First-principles data

MnWCl5 (C2/m)
functional: r²SCAN+U+rVV10
density: 4.15 g/cm³
energy above competing phases: 16 meV/atom

NaLiO (P-62m)
functional: r2SCAN meta-GGA
formation energy: -1.56 eV/atom

KVBr3 (P63/mmc)
functional: r²SCAN+U
formation energy: -1.51 eV/atom

BaSr4S5 (P4/mmm)
functional: r²SCANh
magnetic moment: 0.00 μB/atom

CsPb2RhO6 (P-31m)
functional: r²SCAN+rVV10
shear modulus: 25.6 GPa
Young's modulus: 66.1 GPa

TlAl2F7 (Pmma)
functional: HSE06 hybrid DFT
computed band gap: 5.31 eV

titanium nitride fluoride (TiNF) (Imma)
functional: HSE06 hybrid DFT
formation energy: -2.25 eV/atom

LiOH·H2O (Cm)
functional: HSE06 hybrid DFT
computed least direct gap: 6.57 eV

CoNiSi (P-62m)
functional: GGA-PBE
shear modulus: 88 GPa
Young's modulus: 232 GPa

AuIn (Cmcm)
functional: r2SCAN meta-GGA
density: 12.28 g/cm³
cohesive energy: 3.18 eV/atom
states at Fermi level: 0.29 per eV per atom

Na2Fe2MoO5 (P-1)
functional: r²SCAN+U
largest atomic moment: 3.36 μB
magnetisation: 0.00 T
lead of parallel spins over the best other order: -11 meV per magnetic atom

Ca6IrHg3 (Immm)
functional: r2SCAN meta-GGA
magnetic moment: 0.00 μB/atom

Al2GeO4(OH)2 (C2/c)
functional: r2SCAN meta-GGA
density: 3.81 g/cm³
energy above competing phases: 7 meV/atom
cohesive energy: 5.29 eV/atom

Gd3OsC4 (Immm)
functional: r2SCAN meta-GGA
volume: 14.3 Å³/atom

Fe2AsSe3 (C2/m)
functional: r²SCAN+rVV10
shear modulus: 96 GPa
Young's modulus: 229 GPa

SrRu2O6 (P-31m)
functional: HSE06 hybrid DFT
volume: 13.7 Å³/atom

MgAu2Sn3Bi3 (R3m)
functional: r2SCAN meta-GGA
volume: 29.1 Å³/atom

calcium plumbate (Ca2PbO4) (Pbam)
functional: r²SCAN+rVV10
computed band gap: 1.93 eV
experimental value: band gap = 2.94 eV (orthorhombic, powder)

CaTl2P2 (P6_3/mmc)
functional: r2SCAN meta-GGA
density: 6.47 g/cm³
energy above competing phases: 115 meV/atom
cohesive energy: 3.06 eV/atom
states at Fermi level: 0.04 per eV per atom

Na4B2O5 (Cmcm)
functional: r2SCAN meta-GGA
formation energy: -2.22 eV/atom

Sn3Ge2O10 (P4_2/mnm)
functional: r2SCAN meta-GGA
magnetic moment: 0.00 μB/atom

RbNbF6 (Fm-3m)
functional: HSE06 hybrid DFT
computed least direct gap: 7.90 eV
density: 2.28 g/cm³
energy above competing phases: -77 meV/atom

strontium metaniobate (SrNb2O6) (Pmm2), element: Li
functional: r2SCAN meta-GGA
mean binding energy of Li in the voids: 1.57 eV per atom
mean voltage on filling with Li: 1.57 V
swelling on filling with Li: 3.2 %
energy above rivals once filled with Li: 46 meV per atom
largest strain on filling it with Li: 1.2 %

BaSrNb2O6 (Fm-3m)
functional: r2SCAN meta-GGA
volume: 13.5 Å³/atom